Calculated properties

NiRu₂ (Cmcm), Au substituting for Ni (AuNi), 1 in 12
functional: r²SCAN
energy of substitution: 1.34 eV

Nb6IrNi (Pm-3), Au substituting for Ir, 1 in 4
functional: WC
electronic density of states near the Fermi level (within about 0.4 eV): 0.998 states/eV per atom

Zn₃CdO₄ (Pmm2), Ni substituting for Zn (NiZn) (site 2 of 2), 1 in 12
functional: HSE06
calculated HOMO-LUMO gap: 1.247 eV
total spin magnetic moment of the cell: 2 Bohr magnetons
largest atomic spin magnetic moment: 1.705 Bohr magnetons

Fe₃MnScLuC₄ (C2)
functional: MACE-MPA-0 (machine-learned potential)
heat of formation: -0.34 eV atom⁻¹

Zr4ZnIn (C2/m), (110) surface, 7.2 Å film
functional: HSE06
calculated band gap: 0.00 eV

YScRhNi (F-43m), Nb substituting for Sc, 1 in 8
functional: rev-vdW-DF2
electronic density of states near the Fermi level (within about 0.4 eV): 0.686 states/eV per atom

Nb2RuCo3 (P63/mmc), (10-10) surface, 12.4 Å film
functional: HSE12
electronic density of states near the Fermi level (within about 0.2 eV): 0.332 states/eV per atom
spin polarization near E_F: 9.90 %
largest atomic spin magnetic moment: 2.330 Bohr magnetons

Hf₂CN₄(112̄0) surface (P3̄m1), 3.5 Å film
functional: HISS+SOC
calculated minimum direct energy gap: 3.132 eV

Y6PdBi2 (P-62m), (10-10) surface, 7.2 Å film
functional: HSE12s
remark: doubtful: it includes the strain energy of another functional's geometry
surface energy per unit area: 0.83 J/m^2

AuLa₄Br₅(010) surface (C2/m), 4.1 Å film
functional: HSEsol
remark: doubtful: the gap is so narrow that the bands may be crossed or inverted
calculated minimum direct energy gap: 0.218 eV

In₃Pt₁₂Mo (P4/mmm), neutral In vacancy defect (VIn) (site 2 of 2), 32-atom cell
functional: SCAN+rVV10
electronic density of states near the Fermi level (within about 0.4 eV): 0.660 states/eV per atom

Ta4GeSi (P4/mcc)
functional: GGA-PBEsol
heat of formation: -0.47 eV atom⁻¹

211 MAX phase AlNb₂C
functional: PBEsol+DMFT
largest screened d-shell local moment in the paramagnetic phase: 0.066 Bohr magnetons
largest instantaneous d-shell moment m_inst: 1.695 Bohr magnetons

NiB (Cmcm), Br substituting for B (BrB), 1 in 12
functional: GGA-PBEsol
energy of substitution: 6.39 eV

CuPS (Pnma), neutral interstitial S (Sᵢ), 24-atom cell
functional: r²SCAN
electronic density of states near the Fermi level (within about 0.4 eV): 0.063 states/eV per atom

H4Mn2P2SO9 (P1), far pair
functional: GGA-PBEsol
remark: not the ground state; doubtful: the reference from which the result counts may be unsound
defect–defect interaction energy (negative if attractive): 0.359 eV

hexagonal W₂N₃, O substituting for N (ON) (3-fold site), 1 in 24
functional: rVV10
electronic density of states near the Fermi level (within about 0.4 eV): 0.380 states/eV per atom

Sr3Cu2Ga7 (C2/m)
functional: PET-OMAD-S (machine-learned potential)
heat of formation: -0.39 eV atom⁻¹

Y4NiPd15P8 (C2)
functional: BLYP
electronic density of states near the Fermi level (within about 0.4 eV): 0.411 states/eV per atom

Ga₂ZnCuLa (I4̄m2), Ni substituting for Cu (NiCu), 1 in 5
functional: HSE06
energy of substitution: -0.02 eV

Ru₂ZrSc(110) surface (Fm3̄m), 4.5 Å film
functional: PBEsol+DMFT
calculated band gap: 0.00 eV

InBi₃Se₆ (Cm), Si substituting for Bi (SiBi) (site 1 of 3), 1 in 9
functional: HSE06+D3(BJ)
calculated largest eigenvalue gap in the neighborhood of the Fermi level: 0.594 eV
calculated HOMO-LUMO gap: 0.594 eV
total spin magnetic moment of the cell: 1 Bohr magnetons
largest atomic spin magnetic moment: 0.216 Bohr magnetons
measured: Bi1.5In0.5Se3 (alloy, R-3m): band gap 0.6 eV (film, optical)

Ag3Zn3Al (P63/m)
functional: PET-OMat-S (machine-learned potential)
shear modulus (VRH average): 21.05 GPa
modulus of elasticity (Hill average): 58.30 GPa
C11: 107.8 GPa
C12: 71.18 GPa
C13: 74.73 GPa
C33: 103.5 GPa

ScYSb(100) surface (P4/nmm), 6.4 Å film
functional: MS-PBEl
remark: doubtful: it includes the strain energy of another functional's geometry
surface energy per unit area: 1.15 J/m^2